formula & symmetry & case & method & remark & result & experiment \\
\hline
orthorhombic cesium cadmium tin selenide Cs2CdSn3Se8 & P212121, orthorhombic & on the r2SCAN+rVV10 structure & HSE06 & - & calculated lowest direct bandgap 2.02 eV & band gap 2.16 eV (orthorhombic) \\
α-TeO2 & P41212 & - & HSE06+D3 & - & electronic part of the relative permittivity (εel) 4.84 & electronic permittivity 5.38 (alpha, tetragonal paratellurite, single crystal, along c, 300 K, FT-IR reflectance) \\
monoclinic tantalum pentachloride (TaCl5) & C2/m, monoclinic & - & LAK & - & volume per atom 26.6 Å^3/atom & volume 26.38 Å³/atom (193 K, diffraction) \\
filled skutterudite LaFe4Sb12 & - & - & revPBE+D3 & - & longitudinal acoustic velocity (vL) 4.77 km/s; transverse elastic wave velocity 2.80 km/s; TD 329 K & longitudinal speed of sound 4.6 km/s (skutterudite, 298 K, 99% dense), transverse speed of sound 2.71 km/s (skutterudite, 298 K, 99% dense), Debye temperature 315 K (skutterudite, 298 K, from elastic constants, 99% dense) \\
Cs2SO4 & Pnma & - & r²SCAN+rVV10 & the highest polar mode's & zone-centre transverse optical phonon frequency 1136 cm^-1 & - \\
CrB-type niobium monoboride & - & - & r²SCAN+rVV10 & - & crystal cohesive energy 7.40 eV atom⁻¹ & - \\
huanzalaite (magnesium tungstate) & - & - & r²SCAN+D4 & - & elastic constant C33 303 GPa; elastic constant C44 79.2 GPa; elastic constant C66 47.1 GPa & - \\
CdI2-type vanadium(II) chloride & - & - & rVV10 & - & volume per atom 21.0 Å^3/atom & - \\
marcasite-type osmium diantimonide & - & - & optB86b-vdW & - & volume per atom 21.8 Å^3/atom & volume 21.24 Å³/atom (298 K, diffraction) \\
blue bronze K3Mo10O30 & - & - & HSE06 & - & magnetic moment per atom 0.02 μB per atom & - \\
CuHg(SeO3)2 & P21/c & - & r²SCAN+rVV10 & - & calculated VBM–CBM gap 1.71 eV & - \\
KI & Fm-3m & - & PBEsol & - & volume per atom 43.0 Å^3/atom & volume 43.78 Å³/atom (diffraction) \\
monoclinic Mn2Al3Si3O11(OH)3 & P21/m, monoclinic & - & vdW-DF-cx & - & bulk modulus B0 139 GPa & - \\
CdCl2-type NiI2 & R-3m & - & r2SCAN & - & crystal cohesive energy 2.73 eV atom⁻¹ & cohesive energy 2.48 eV per atom (heats of formation) \\
cubic perovskite cesium tin trichloride & - & - & PBE & - & unit-cell parameter a 5.631 Å & a = 5.589 Å (powder XRD) \\
MgCu2-type ZrFe2 & - & - & HSEsol & - & volume per atom 15.2 Å^3/atom & volume 14.83 Å³/atom (diffraction) \\
CdCl2-type cobalt(II) chloride & - & - & LAK & - & formation energy per atom -1.22 eV atom⁻¹ & formation enthalpy -312.75 kJ/mol (298.15 K) \\
1T-PtS2 & P-3m1 & - & r²SCAN0 & - & unit-cell parameter a 3.511 Å; unit-cell edge length c 5.818 Å & a = 3.543, c = 5.039 Å (Cd(OH)2 type, 293 K, X-ray powder diffraction) \\
2H-tin disulfide & P-3m1, trigonal & - & HSE06 & the highest of several in any direction & LO phonon frequency at Γ 366 cm^-1 & - \\
K3CdB5O10 & P21/c & - & revPBE+D3 & - & formation energy per atom -2.19 eV atom⁻¹ & - \\
niobium tin carbide MAX phase & - & - & PBE & - & volume per atom 16.1 Å^3/atom & - \\
triclinic Rb2In2(Te4O10)(TeO3)2 & P-1, triclinic & on the r2SCAN structure & B3LYP & - & calculated VBM–CBM gap 4.71 eV & - \\
trigonal cesium antimony bromide (Cs3Sb2Br9) & P-3m1, trigonal & on the r2SCAN+rVV10 structure & G₀W₀@r²SCAN & - & calculated VBM–CBM gap 3.20 eV & optical gap 2.66 eV (powder, exciton absorption peak) \\
rocksalt ytterbium monosulfide & - & - & PBE & - & unit-cell parameter a 5.582 Å & a = 5.686 Å (polycrystal, 300 K, X-ray diffraction) \\